{"formula": "tetragonal Mg2BiI", "sg": "P4/mmm, No. 123", "xc": "r²SCAN", "theoretical bandgap [eV]": 0.00}
{"formula": "hexagonal SnZnS2", "sg": "P63mc, No. 186", "xc": "evGW0@r2SCAN", "theoretical bandgap [eV]": 1.78}
{"formula": "monoclinic Rb2CaMn2Te4", "sg": "C2/m, No. 12", "xc": "PBEsol", "theoretical bandgap [eV]": 1.03}
{"formula": "monoclinic C18H8N4Te2", "sg": "C2/m, No. 12", "case": "-1% (001) biaxial strain", "xc": "HISS", "theoretical bandgap [eV]": 0.00}
{"formula": "tetragonal Ba2WCuO6", "sg": "I4/mmm, No. 139", "case": "+1% (001) biaxial strain", "xc": "PBEsol", "theoretical bandgap [eV]": 0.00}
{"formula": "YCu2Bi2Te2O4", "sg": "I4/mmm", "xc": "HSE06+D3(BJ)", "theoretical bandgap [eV]": 0.00}
{"formula": "hexagonal ZrAl2", "sg": "P6222, No. 180", "experiment": "ZrAl2 (P63/mmc): band gap = 0 eV (a metal, no gap)", "xc": "r2SCAN+SOC", "theoretical bandgap [eV]": 0.00}
{"formula": "MgC4O4", "sg": "I41/amd", "xc": "HSE06", "theoretical bandgap [eV]": 5.24}
{"formula": "monoclinic TiSTe", "sg": "P2/m, No. 10", "xc": "PBEsol+DMFT", "theoretical bandgap [eV]": 0.00}
{"formula": "rhombohedral Sc2SiSe", "sg": "R-3m, No. 166", "case": "uniaxial [11-20] strain of +3%", "xc": "HSE06", "theoretical bandgap [eV]": 0.00}
{"formula": "rhombohedral ZnGaAsS", "sg": "R3m, No. 160", "xc": "r2SCANh", "theoretical bandgap [eV]": 1.94}
{"formula": "triclinic C6H14N4O4Te2", "sg": "P-1, No. 2", "xc": "r2SCAN0", "theoretical bandgap [eV]": 3.50}
{"formula": "monoclinic AgAlSe2O8", "sg": "C2/m, No. 12", "xc": "TPSS", "theoretical bandgap [eV]": 2.12}
{"formula": "tetragonal CsAgC2", "sg": "P42/mmc, No. 131", "xc": "HSE06", "theoretical bandgap [eV]": 3.58}
{"formula": "tetragonal Ag2CuAl", "sg": "P4/mmm, No. 123", "xc": "PBEsol", "theoretical bandgap [eV]": 0.00}
{"formula": "orthorhombic MgPb2ZnTe4", "sg": "Pmm2, No. 25", "xc": "PBEsol", "theoretical bandgap [eV]": 0.56}
{"formula": "NbW2Mo3Co7", "sg": "R3m", "case": "-3.6% biaxial strain in the (0001) plane", "xc": "PBEsol", "theoretical bandgap [eV]": 0.00}
{"formula": "trigonal BaYCu2Ga2", "sg": "P-3m1, No. 164", "case": "uniaxial [1-100] strain of +2.4%", "xc": "HSE06", "theoretical bandgap [eV]": 0.00}
{"formula": "CuB2GeO6", "sg": "R-3", "case": "on the lattice of CdB2GeO6", "xc": "PBEsol+DMFT", "theoretical bandgap [eV]": 4.27}
{"formula": "gamma-TiAl", "case": "applied [110]–[001] shear of +4.5%", "experiment": "unstrained TiAl (phase not stated): band gap = 0 eV (metallic, no gap)", "xc": "HSE03", "theoretical bandgap [eV]": 0.00}
{"formula": "rhombohedral FeNi2Au", "sg": "R-3m, No. 166", "case": "-1.5% (0001) biaxial strain", "xc": "r²SCAN", "theoretical bandgap [eV]": 0.00}
{"formula": "tetragonal LiSr2CuO4", "sg": "P4/mmm, No. 123", "xc": "HSE06", "theoretical bandgap [eV]": 1.77}
{"formula": "monoclinic C28H18N2O2", "sg": "P21/c, No. 14", "case": "external pressure of 4.5 GPa", "experiment": "C28H18N2O2 (P21/c): optical gap = 1.7 eV (film, UV-vis absorption edge)", "xc": "r2SCAN+D3(BJ)", "theoretical bandgap [eV]": 0.16}
{"formula": "hexagonal SrIr3Zn2", "sg": "P6/mmm, No. 191", "xc": "LDA", "theoretical bandgap [eV]": 0.00}
{"formula": "rhombohedral Hf2GaC", "sg": "R3m, No. 160", "case": "external pressure of 8 GPa", "xc": "r2SCAN+SOC", "theoretical bandgap [eV]": 0.00}
{"formula": "cubic ScCo2", "sg": "Fd-3m, No. 227", "case": "keeping the UCo2 lattice", "experiment": "unstrained ScCo2 (MgCu2 type, Fd-3m): band gap = 0 eV (a metal, no gap)", "xc": "PBEsol+DMFT", "theoretical bandgap [eV]": 0.00}
{"formula": "tetragonal Ta4Pt5Pd", "sg": "P4/mmm, No. 123", "xc": "HSE06", "theoretical bandgap [eV]": 0.00}
{"formula": "rhombohedral Ni3AgCu2Sb2", "sg": "R3m, No. 160", "xc": "PBEsol", "theoretical bandgap [eV]": 0.00}
{"formula": "orthorhombic W2Ru2Cu3Ni", "sg": "Fmmm, No. 69", "xc": "vdW-DF2", "theoretical bandgap [eV]": 0.00}
{"formula": "monoclinic Ba2SiO4", "sg": "P21/m, No. 11", "xc": "HSE06", "theoretical bandgap [eV]": 6.02}
{"formula": "tetragonal RuBi4Br2", "sg": "I4/m, No. 87", "case": "+2% (110) biaxial strain", "xc": "HSE06+D3(BJ)", "remark": "doubtful: the cells may differ in a second way, such as a distortion that only some of them made, so their differences needn't come from the stated change", "theoretical bandgap [eV]": 1.12}
{"formula": "trigonal Hf2SnS4Se2", "sg": "P3m1, No. 156", "case": "-0.75% (0001) biaxial strain", "xc": "LDA", "theoretical bandgap [eV]": 0.18}